Calculated properties

Nb4Bi5AgO18 (Cm) by r2SCAN+D4 => computed band gap 2.40 eV
CaBa2TeO6 (Fm-3m) by HSEsol => computed band gap 5.55 eV
ZnBa2S3 (Pnma) by HSE06 => computed band gap 3.03 eV; vs measured: band gap = 3.18 eV (powder, optical absorption spectrum)
Al2ZnSe4 (I-4) by G0W0 with spin-orbit coupling => computed band gap 3.80 eV; vs measured: band gap = 3.52 eV (13 K, optical energy gap)
KGdC2O6 (C2/c) by HSE06 => computed band gap 6.21 eV
ZnCd16Mg7Se16S8 (Pm) by HSEsol => computed band gap 2.30 eV
BaIn4Se7 (Pmn21) by HSE06 => computed band gap 2.07 eV
Mg3SeS2 (Cc) by HSE06 => computed band gap 4.07 eV
Mg32GeC15 (Im-3m) by r2SCANh => computed band gap 1.26 eV
Rb2Sn3Br8 (C2/m) by HSE06 => computed band gap 3.27 eV
WTaB (C2/m), non-spin-polarized by r2SCAN => computed band gap 0.00 eV
Cu5Ge2Se7 (C2) by HSE06+D3 => computed band gap 0.00 eV
Cr7Mg16PN24 (Pm) by HSE06 => computed band gap 1.82 eV
CdBr2 (P63mc) by HSE06+D3 => computed band gap 4.08 eV; vs measured: CdBr2 (R-3m): band gap = 4.5 eV
ZrCaN2 (R-3m) by HSE06 => computed band gap 1.39 eV
SnAu2SrSe4 (I222) by HSE06+D3 => computed band gap 1.20 eV